Simulation summary

According to PET-MAD-S 1.6 (machine-learned potential), RbHgCl3 (Pm-3m) has a lowest optical phonon frequency at Γ (imaginary shown as negative) of 44.89 cm-1.

According to PET-OMat-S (machine-learned potential), TiMoN2 (P-6) ([11-20] axis strained uniaxially by +1%) has a strain energy per atom of 0.989 meV/atom and a uniaxial tensile stress (negative in compression) of 3.098 GPa.

At the PET-OMAD-S (machine-learned potential) level, La2AgAl (P4/mmm) (at 6 gigapascals) (remark: doubtful: it relaxed to a cell whose proportions differ from the given one's by over 8%) shows an average volume per atom of 23.1 Å3/atom.

At the GGA-PBEsol level, PtHgIn (P3m1) ((0001)-plane biaxial strain: -2.4%) (remark: doubtful) shows a strain energy per atom of 9.880 meV/atom.

According to PBE+D4, antifluorite Li2Te (Fm-3m) has an average volume per atom of 22.1 Å3/atom. In experiments on it, the volume is 22.93 Å³/atom (diffraction).

According to PET-OMAD-S (machine-learned potential), NaSb3O9 (P6/mmm) (remark: without LO-TO splitting) has a highest optical phonon frequency at Γ of 780 cm-1.

According to GGA-PBE, Cu2Al2Se3Te (C2) ([100] axis strained uniaxially by +1.6%) has a CBM effective mass of 0.11 m0.

According to LDA, InB3N2As2 (P3m1) has a DOS near E_F (about ±0.2 eV) of 0.136 states/eV per atom.

According to GGA-PBEsol, a two-dimensional crystal of LuLaTe6 (biaxially strained in plane by -1.5%) has a calculated band gap E_g of 0.00 eV.

At the PET-MAD-S 1.6 (machine-learned potential) level, In4Al2P5As (Pmm2) shows a θ_D from the mean sound velocity of 326.5 K.

According to LDA, Cs2Cu2Cl3Br3 (Cm) (+1.6% uniaxial strain along [010]) has a highest spin moment of any atom of 0.000 Bohr magnetons.

According to MACE-MPA-0 (machine-learned potential), Ag2CuSn (Pm) has a bulk elastic modulus of 75 GPa.

According to GGA-PBEsol, stishovite (SiO2) ([110] axis strained uniaxially by -1.2%) has a calculated E_g (direct) of 5.422 eV. In experiments on unstrained SiO2 (P42/mnm), the optical gap is 8.75 eV (single crystal, 290 K, optical absorption threshold).

At the GGA-PBE level, Cu2Al2SbPCl2 (C2) ((100)-plane biaxial strain: -1.6%) shows a calculated E_g (direct) of 1.476 eV.

At the WC level, BaSrZr2O6 (Fm-3m) shows an enthalpy of formation of -3.37 eV atom⁻¹.

At the PET-OMat-S (machine-learned potential) level, GaInAsSb (R3m) shows an average volume per atom of 29.8 Å3/atom.